According to r²SCAN, GeSi3 (space group P2/m) has a lattice constant a of 6.723 Å, a lattice constant b of 3.890 Å, a lattice constant c of 6.725 Å, a density of 3.141 g/cm³, a mean distance to the nearest neighbour of 2.364 Å and a β of the conventional cell of 109.4 °.

At the GGA-PBEsol level, Ga<sub>2</sub>AlP<sub>3</sub> (space group I-4m2) (+2% equibiaxial strain in (110), other strain components zero) shows an energy relative to the unstrained cell of 9.013 meV/atom and a mean in-plane stress, positive in tension of 3.565 GPa.

At the GGA-PBEsol level, Cd<sub>4</sub>ZnTe<sub>5</sub> (space group R3m) shows a bulk modulus of 44 GPa.

At the GFN1-xTB (tight binding) level, rock salt indium arsenide (space group Fm-3m) (-1.6% [110] uniaxial strain) shows a volume of 19.5 Å³/atom. Experiment gives unstrained InAs (F-43m) a volume of 27.79 Å³/atom (diffraction).

According to GGA-PBEsol, Na<sub>2</sub>HOI (space group Pnma) (remark: without LO-TO splitting) has a highest zone-center phonon frequency of 3665 cm-1.

According to HSE06@PBE, a sheet of BiSbTe<sub>3</sub> (in-plane strain: +1.5%, biaxial) (remark: doubtful) has an electron affinity of 4.25 eV.

At the SevenNet-0+D3(BJ) (machine-learned potential) level, CaZrO2I2 (space group P4mm) (remark: without LO-TO splitting) shows a highest zone-center phonon frequency of 480 cm-1.

At the SevenNet-0+D3(BJ) (machine-learned potential) level, Sc<sub>3</sub>AlN<sub>4</sub> (space group P-43m) (+0.75% [110] uniaxial strain) shows a volume of 13.3 Å³/atom.

According to TPSS, InBNP (space group P3m1) (remark: doubtful: it includes the strain energy of another functional's geometry) has a formation energy of 0.28 eV/atom.

At the GGA-PBEsol level, a sheet of Mo<sub>4</sub>S<sub>6</sub>TeSe (in-plane strain: +1.5%, biaxial) shows an energy relative to the unstrained cell of 5.868 meV/atom and a mean in-plane stress, positive in tension of 2.239 N/m.

At the AM05 level, β-tridymite silica ((0001)-plane biaxial strain: +1.2%) (remark: doubtful) shows a hole mass (harmonic mean over directions) of 1.458 m_e.

At the GGA-PBEsol level, Sn2ZnO3 (space group C2/m) shows a theoretical band gap of 1.31 eV.

According to rev-vdW-DF2, GeBi3SbTe7 (space group P3m1) has a formation energy of -0.18 eV/atom.

According to GGA-PBEsol, Ti<sub>5</sub>Si<sub>3</sub>C (space group P6<sub>3</sub>/mcm) (+1.5% equibiaxial strain in (0001), other strain components zero) has a mean distance to the nearest neighbour of 2.397 Å, a shortest distance from C to its first shell of neighbours of 2.155 Å and a longest distance from C to its first shell of neighbours of 2.155 Å.

At the GGA-PBEsol level, CuIn<sub>2</sub>PS<sub>2</sub> (space group I-4m2) (external pressure of 1.5 GPa) shows a change in volume of -1.985 %.

According to GGA-PBE, Hf<sub>3</sub>TiO<sub>8</sub> (space group I-42m) (+2.4% [110] uniaxial strain) has a theoretical band gap of 3.31 eV.